DFT-r2SCAN predicts that Nb4Se8V (P63/mmc) (under 8 GPa) has a volume change of -8.413 %. DFT-PBEsol gives ScGa3O6 (Cm) (remark: doubtful) a directionally averaged hole effective mass (harmonic mean) of 1.039 m_0. rev-vdW-DF2 gives BN (P-6m2) (uniaxial strain ∥ [11-20]: -1%) (remark: without LO-TO splitting) a maximum zone-center phonon frequency (no LO-TO splitting) of 1373 cm⁻¹. Experiment gives unstrained BN (hexagonal, AA' stacking, P63/mmc) a highest zone-centre phonon of 1367 cm⁻¹ (infrared spectroscopy). SevenNet-0 (machine-learned potential) predicts that LuO8ScTa2 (P2) (uniaxial strain ∥ [001]: +1.5%) has a volume of 12.4 Å3/atom. mBJ gives Hf3ZrO8 (I-42m) (-3% uniaxial strain along [001]) a calculated band gap of 5.49 eV. DFT-PBEsol gives a 2D sheet of SSeTi (in the unit cell of MoSSe) (remark: doubtful) a work function of 5.66 eV. DFT-r2SCAN predicts that C2MoZr (P4/mmm) ((001) biaxial strain, ε = -1.5%) has a length of lattice vector a of 3.163 Å, a c-axis length of 4.521 Å, a density of 7.752 g/cm³, an average nearest-neighbor distance of 2.237 Å, a shortest C–neighbor distance in the first coordination shell of 2.237 Å and a maximum first-shell bond length around carbon of 2.261 Å. DFT-PBE gives CdHgTe3Zn (P3m1) a lowest Γ-point phonon frequency excluding acoustic modes (imaginary reported as negative) of 22.35 cm⁻¹. WC predicts that Cu has a density of states within about 0.2 eV of the Fermi energy of 0.298 states/eV per atom and an average vF of 10.90 10⁵ m/s. DFT-PBEsol gives a 2D sheet of Br2N2NbSc (remark: doubtful) an IP of 6.89 eV. DFT-PBE gives GaAlN2 (P3m1) a length of lattice vector a of 3.173 Å, a c-axis length of 20.55 Å, a density of 4.625 g/cm³, an average nearest-neighbor distance of 1.925 Å, a shortest Ga–neighbor distance in the first coordination shell of 1.946 Å and a maximum first-shell bond length around gallium of 1.987 Å. DFT-PBEsol gives BaSrTi2O6 (Fm-3m) (-0.75% biaxial strain in the (111) plane) an E_strained − E_unstrained of 1.855 meV per atom and a mean in-plane normal stress in the tension-positive convention of -2.959 GPa. PBE+U gives EuPdSn (Pnma) a volume of 24.7 Å3/atom. DFT-PBE gives CIn2NZr4 (P-3m1) a density of states within about 0.2 eV of the Fermi energy of 0.342 states/eV per atom. r²SCAN+D3(BJ) predicts that Cs2F6Si (Fm-3m) (uniaxial strain ∥ [111]: +1%) has a calculated band gap of 8.18 eV. PBE+U predicts that LaLiO4V (P4/nmm) has a net magnetization of 0.00 Bohr magnetons per atom.